Computed values

Q: What does vdW-DF-cx give for TaAgInSn [Pmmm]?
A: The computed bandgap energy is 0.00 eV.

Task: estimate the HSE06 result for Mg<sub>6</sub>TiO<sub>8</sub> [Fm-3m].
Answer: computed bandgap energy 5.55 eV

Q: What does HSE06 give for Zn2TiO4 [Pbam]?
A: The computed bandgap energy is 3.89 eV.
Experimentally, Zn2TiO4 (cubic inverse spinel, Fd-3m) has an optical gap of 3.44 eV (direct Tauc plot, phase assigned within multiphase powder, diffuse reflectance Tauc plot).

Task: estimate the vdW-DF2 result for Nb [Im-3m] (+1.5% uniaxial strain along [001], other dimensions held).
Answer: computed bandgap energy 0.00 eV
In the lab, unstrained Nb (Im-3m) shows a band gap of 0 eV (a metal, no gap).

Q: What does TASK give for zinc monoxide (ZnO) (-0.75% biaxial strain in the (10-10) plane)?
A: The computed bandgap energy is 2.12 eV.
Experiment gives unstrained ZnO (P63mc) a band gap of 3.4 eV.

Q: What does GW (G0W0@r2SCAN) give for Ga2AlN3 [I-4m2] (at 10 GPa)?
A: The computed bandgap energy is 4.43 eV.
Experimentally, Ga2AlN3 (alloy, P63mc) has a band gap of 4.09 eV (film, photoluminescence peak).

Q: What does HSEsol give for ordered Mg<sub>0.5</sub>Cd<sub>0.5</sub>PtIn [P-4m2] (-1% biaxial strain in the (001) plane)?
A: The computed bandgap energy is 0.00 eV.

Task: estimate the HSE06 result for moly disulfide (MoS<sub>2</sub>) [R3m] (on the lattice of MoSe2).
Answer: computed bandgap energy 0.83 eV

Q: What does HSE06 give for Zr<sub>3</sub>Ta<sub>3</sub>SiAs<sub>2</sub> [P-62m]?
A: The computed bandgap energy is 0.00 eV.

Q: What does B1WC give for ordered Ga<sub>0.8</sub>Al<sub>0.2</sub>P<sub>0.8</sub>Sb<sub>0.2</sub> [Imm2] (-2% biaxial strain in the (001) plane)?
A: The computed bandgap energy is 1.22 eV.

Q: What does HSE06 give for BaTa<sub>2</sub>As<sub>2</sub>O<sub>11</sub> [R-3m]?
A: The computed bandgap energy is 4.42 eV.

Q: What does DD-r2SCANH give for Ca<sub>2</sub>AgO<sub>6</sub>I [R3] (+1.5% uniaxial strain along [1-100])?
A: The computed bandgap energy is 4.06 eV.

Q: What does HSE06 give for LaZn3 [P63/mmc]?
A: The computed bandgap energy is 0.00 eV.

Task: estimate the optB88-vdW result for MgWSe<sub>4</sub> [C2/c] (remark: doubtful: the gap is so narrow that the bands may be crossed or inverted).
Answer: computed bandgap energy 0.11 eV

Q: What does GGA-PBEsol give for TaV<sub>3</sub>CN<sub>3</sub> [P4mm]?
A: The computed bandgap energy is 0.00 eV.

Task: estimate the HISS+SOC result for Sb<sub>3</sub>GaSe<sub>2</sub>S<sub>2</sub>Te<sub>2</sub> [Cm].
Answer: computed bandgap energy 1.06 eV